Computed values

crystal & symmetry & case & method & remark & result & expt. \\
\hline
Ba2LaNbO6 & C2/m & +0.75% biaxial strain in the (010) plane & r2SCAN meta-GGA & - & lattice constant a 10.61 Å; lattice constant b 6.049 Å; lattice constant c 6.214 Å; density 6.138 g/cm³; mean distance to the nearest neighbour 2.188 Å; shortest distance from La to its first shell of neighbours 2.385 Å & - \\
FeCoBaAs$_{2}$ & I$\bar{4}$m2, tetragonal & +2% biaxial strain in (001), no Poisson relaxation & MACE-MPA-0 (machine-learned potential) & - & energy relative to the unstrained cell 8.803 meV/atom; mean in-plane stress, positive in tension 3.376 GPa & - \\
Hg$_{2}$Pb$_{6}$S$_{3}$Se$_{5}$ & Pm, monoclinic & - & PET-OMAD-S (machine-learned potential) & - & bulk modulus 33 GPa & - \\
PdIrAl4 & P4/mmm & - & SCAN & - & density of states within about 0.2 eV of the Fermi level 0.415 states/eV per atom & - \\
cristobalite-type BPO$_{4}$ & I$\bar{4}$, tetragonal & -1.6% (001) biaxial strain & DFT (PBEsol) & - & strain normal to the (001) plane 0.885 % & - \\
SrCdHf2O6 & Fm-3m & - & DFT (PBEsol) & - & formation energy -2.90 eV/atom & - \\
orthorhombic PtGe & - & applied [001]–[010] shear of +6.75% & DFT-LDA & - & mean distance to the nearest neighbour 2.477 Å; shortest distance from Ge to its first shell of neighbours 2.477 Å; longest distance from Ge to its first shell of neighbours 2.659 Å & - \\
stishovite (SiO$_{2}$) & P4$_{2}$/mnm, tetragonal & - & DFT (PBEsol) & - & volume 7.9 Å³/atom & volume 7.79 Å³/atom (diffraction) \\
VTaN$_{2}$ & P4/mmm, tetragonal & - & r2SCAN meta-GGA & - & volume 10.1 Å³/atom & - \\
Mg$_{4}$GeSiO$_{8}$ & F$\bar{4}$3m, cubic & with the lattice vectors of Mg$_{4}$PbSiO$_{8}$ & PBE0 & - & theoretical smallest direct gap 5.694 eV & - \\
AlB$_{3}$N$_{2}$Sb$_{2}$ & Cm, monoclinic & - & r2SCAN meta-GGA & - & density of states within about 0.2 eV of the Fermi level 0.197 states/eV per atom & - \\
InScY$_{2}$N$_{4}$ & Cccm, orthorhombic & - & DFT-LDA & doubtful: it includes the strain energy of another functional's geometry & formation energy -1.80 eV/atom & - \\